- Cr1 Sc1 W4 (Cm): r2SCAN meta-GGA cell volume per atom 16 Å³/atom
- Ag1 In1 Ir1 Mg1 (F-43m): GGA-PBEsol cell volume per atom 17 Å³/atom
- Ti2Fe7 (Fmmm): r2SCAN meta-GGA (remark: doubtful) cell volume per atom 13 Å³/atom
- C15H26O3S (P1), at 1.5 GPa: rVV10 cell volume per atom 7 Å³/atom [experiment: C15H26O3S (P1) at ambient pressure: volume 8.56 Å³/atom (293 K, diffraction)]
- Cu2 Hf1 In2 Ni2 Ti1 (P-4m2), P-4m2 order with 100% unlike pairs: r2SCAN meta-GGA cell volume per atom 15 Å³/atom
- Cd1 Pb3 Te4 (P-43m): SevenNet-l3i5 (machine-learned potential) cell volume per atom 46 Å³/atom
- Bi2 Mg1 O4 (C2/m), at 4.5 GPa: r2SCAN0+SOC cell volume per atom 13 Å³/atom
- As3 Ga2 In3 Sb2 (I-4m2), -2.4% uniaxial strain along [100]: r2SCAN meta-GGA cell volume per atom 28 Å³/atom
- Li1 O1 (P6_3/mmc), started as wurtzite: GGA-PBEsol cell volume per atom 9 Å³/atom
- Cu1 In1 Sb1 Te4 (Imma): r2SCAN meta-GGA cell volume per atom 31 Å³/atom
- Al5 As2 Sb3 (R3m): vdW-DF-cx cell volume per atom 27 Å³/atom
- Cd1 Pb3 S6 Sn2 (C2/m): GGA-PBEsol cell volume per atom 24 Å³/atom
- Ni3S (C2/m): SOGGA cell volume per atom 11 Å³/atom
- Mo1 O8 V2 (Cmm2), -1.5% uniaxial strain along [100]: GGA-PBEsol cell volume per atom 13 Å³/atom [experiment: unstrained Mo1 O8 V2 (Cmm2): volume 13.18 Å³/atom (diffraction)]
- C2 N2 O1 (Cmce): optPBE-vdW cell volume per atom 17 Å³/atom
- Hf2 Mn2 Zn1 (Immm): GGA-PBEsol cell volume per atom 16 Å³/atom
- Au3 Co3 In5 Pd1 (P3m1): PET-OMat-S (machine-learned potential) cell volume per atom 20 Å³/atom
- Ru1 Si1 Zr1 (P2_1/m): PET-MAD-S 1.6 (machine-learned potential) cell volume per atom 16 Å³/atom [experiment: Ru1 Si1 Zr1 (P-62m): volume 15.78 Å³/atom (diffraction)]
- K2NiF4-type Ca2GeO4 (I4/mmm), +1.5% biaxial strain in the (100) plane: rigid-ion Morse (force field) cell volume per atom 12 Å³/atom [experiment: unstrained Ca2GeO4 (Pnma): volume 14.46 Å³/atom (295 K, diffraction)]
- In2 S3 Sb2 Te3 (P2/m): rev-vdW-DF2 cell volume per atom 27 Å³/atom
- TiNi2Si3 (R3m), at 4.5 GPa: PET-OMAD-S (machine-learned potential) cell volume per atom 13 Å³/atom
- Ca3WO6 (P21/c), +2.4% uniaxial strain along [100]: GGA-PBEsol cell volume per atom 13 Å³/atom [experiment: unstrained Ca3WO6 (P21/c): volume 12.91 Å³/atom (diffraction)]
- WMoPt2 (P4/mmm): DFT-LDA cell volume per atom 15 Å³/atom
- Al2 Fe1 Mn4 O1 (P-3m1): SevenNet-l3i5 (machine-learned potential) (remark: doubtful: it relaxed to a cell whose proportions differ from the given one's by over 8%) cell volume per atom 13 Å³/atom
- S3 Se1 Sn2 (P1): PET-OMat-S+D3(BJ) (machine-learned potential) cell volume per atom 24 Å³/atom
- In2 Lu1 Mg1 Pd4 (R-3m), +1.5% uniaxial strain along [0001]: GGA-PBEsol cell volume per atom 17 Å³/atom
- Cr5 Ge2 Ti1 (P-4m2), at 12 GPa: r2SCAN meta-GGA cell volume per atom 12 Å³/atom
- 1T-SnSe2 (P-3m1), +0.75% biaxial strain in the (10-10) plane: HSE06+D3 cell volume per atom 27 Å³/atom [experiment: unstrained SnSe2 (P-3m1): volume 25.73 Å³/atom (diffraction)]
- tetragonal BaNi2As2 (I4/mmm): SevenNet-0 (machine-learned potential) cell volume per atom 20 Å³/atom
- Fe1 Pt3 (I4/mmm), -1.5% biaxial strain in the (001) plane: GGA-PBEsol cell volume per atom 14 Å³/atom [experiment: unstrained Fe1 Pt3 (Pm-3m): volume 14.42 Å³/atom (diffraction)]
- Hf2 Se7 Te1 Zr2 (Pm), -1.5% uniaxial strain along [100]: BEEF-vdW cell volume per atom 28 Å³/atom
- I1 Ni1 O6 Rb1 (P312), at 1.5 GPa: GGA-PBEsol cell volume per atom 15 Å³/atom